First-principles data

DFT-PBE run on La2PbTiO6 (R-3), +1.2% (0001) biaxial strain finished: calculated bandgap = 2.19 eV
GW (G0W0@PBE) run on GaAl2As3 (P3m1) finished: calculated bandgap = 1.44 eV
HSE06@PBE run on vacancy-ordered double perovskite rubidium hexabromostannate, -0.5% (110) biaxial strain finished: calculated bandgap = 2.29 eV
r²SCAN+rVV10 run on PbS (lead(II) sulfide) (Cmcm) finished: calculated bandgap = 1.38 eV; vs experiment: PbS (cubic, Fm-3m): band gap 0.41 eV (298 K)
DFT-PBE run on ZrTiVN3 (P3m1), uniaxially strained by +1.6% along [1-100] finished: calculated bandgap = 0.00 eV
HSE06@PBE run on monoclinic hafnia (P2_1/c), +1% (010) biaxial strain finished: calculated bandgap = 5.88 eV; vs experiment: unstrained HfO2 (monoclinic, P21/c): band gap 5.8 eV
GW (G0W0@PBEsol) run on cubic calcium zirconate (Pm-3m) finished: calculated bandgap = 5.11 eV
vdW-DF-cx run on alpha-lead(II) oxide, +0.75% (001) biaxial strain finished: calculated bandgap = 1.34 eV; vs experiment: unstrained PbO (tetragonal, P4/nmm): band gap 1.9 eV (indirect)
GW (G0W0@PBE) run on rutile germania (P4_2/mnm), -1% (001) biaxial strain finished: calculated bandgap = 3.77 eV; vs experiment: unstrained GeO2 (rutile, P42/mnm): band gap 4.68 eV
DFT-HSE06 run on stishovite (silica) (P4_2/mnm) finished: calculated bandgap = 7.50 eV; vs experiment: optical gap 8.75 eV (single crystal, 290 K, optical absorption threshold)
optB88-vdW run on Pt3S2Se4 (P-3m1), +1.5% uniaxial strain along [11-20], other dimensions held finished: calculated bandgap = 0.00 eV
DFT-PBEsol run on HfTa3O8 (Pmmm) finished: calculated bandgap = 0.00 eV